DFT results

PbMgSe₂ [R3m] by rVV10 (remark: without LO-TO splitting) → highest zone-center phonon 266 cm⁻¹
CaAl₂O₄ [P2₁/m], -1.6% equibiaxial strain in (001) by rigid-ion Morse (force field) (remark: without LO-TO splitting) → highest zone-center phonon 872 cm⁻¹
BeMgGe₂As₄ [I4̄2m] by PBEsol (remark: without LO-TO splitting) → highest zone-center phonon 517 cm⁻¹
Y3Rh2Ag [P4/mmm], +1.5% biaxial strain in the (001) plane by r2SCAN (remark: without LO-TO splitting) → highest zone-center phonon 197 cm⁻¹
Ti₃Cu₃SiGe₂ [P6̄2m] by PET-OMat-S (machine-learned potential) (remark: without LO-TO splitting) → highest zone-center phonon 363 cm⁻¹
Hf₂SnS₄TeSe [Cm], shear strain of +2.25% between the [100] and [010] directions by r²SCAN+D3(BJ) (remark: without LO-TO splitting) → highest zone-center phonon 319 cm⁻¹
K3AgTe [P63/m] by SevenNet-l3i5 (machine-learned potential) (remark: without LO-TO splitting) → highest zone-center phonon 184 cm⁻¹
Ca2Cu3Sb [R-3m] by PBEsol (remark: without LO-TO splitting) → highest zone-center phonon 213 cm⁻¹
Al₆P₂AsSb₃ [P3m1], -1.5% equibiaxial strain in (112̄0) by PBEsol (remark: without LO-TO splitting) → highest zone-center phonon 434 cm⁻¹
TiSiO₄ [Cmmm], shear strain of +3% between the [010] and [001] directions by r2SCAN (remark: without LO-TO splitting) → highest zone-center phonon 874 cm⁻¹
RhCuTe4 [P2/m], +1.6% uniaxial strain along [100], other dimensions held by r2SCAN (remark: without LO-TO splitting) → highest zone-center phonon 227 cm⁻¹
WNi2 [Immm], -2% biaxial strain in the (001) plane by PBEsol (remark: without LO-TO splitting) → highest zone-center phonon 288 cm⁻¹
Li₄HfS₄ [I4̄2m] by r2SCAN (remark: without LO-TO splitting) → highest zone-center phonon 449 cm⁻¹
Sb2SnSe5 [P1], -2.4% biaxial strain in the (001) plane by r²SCAN+D3(BJ) (remark: without LO-TO splitting) → highest zone-center phonon 251 cm⁻¹
TaRhCo₄ [F4̄3m] by MACE-MPA-0 (machine-learned potential) (remark: without LO-TO splitting) → highest zone-center phonon 301 cm⁻¹
La2Si2Te [R-3m] by PBEsol (remark: without LO-TO splitting) → highest zone-center phonon 327 cm⁻¹
AgIn2PSe2 [I-4m2], +1% biaxial strain in the (001) plane by LDA (remark: without LO-TO splitting) → highest zone-center phonon 316 cm⁻¹
Lu₂C₃N₆ [R3̄c], [11̄00] axis strained uniaxially by +1.6% by PBEsol (remark: without LO-TO splitting) → highest zone-center phonon 2242 cm⁻¹; vs measured: unstrained Lu2C3N6 (R-3c): highest zone-centre phonon = 2080 cm⁻¹ (infrared)
SnSi₄Ge₂C [Cm] by LDA (remark: without LO-TO splitting) → highest zone-center phonon 730 cm⁻¹
InGaBP₃ [P6₃mc], -2% equibiaxial strain in (0001) by PBEsol (remark: without LO-TO splitting) → highest zone-center phonon 683 cm⁻¹
Ba2Au3Ga [Pmm2] by HSE06 (remark: without LO-TO splitting) → highest zone-center phonon 169 cm⁻¹
Zn₃In [I4/mmm], constrained to the Pd₃In lattice by PBEsol (remark: without LO-TO splitting) → highest zone-center phonon 188 cm⁻¹
AuNiO₂ [P6₃/mmc], constrained to the AuRhO₂ lattice by HSE06 (remark: without LO-TO splitting) → highest zone-center phonon 554 cm⁻¹
CdZn₃S₃Se [Pmm2] by PBEsol (remark: without LO-TO splitting) → highest zone-center phonon 317 cm⁻¹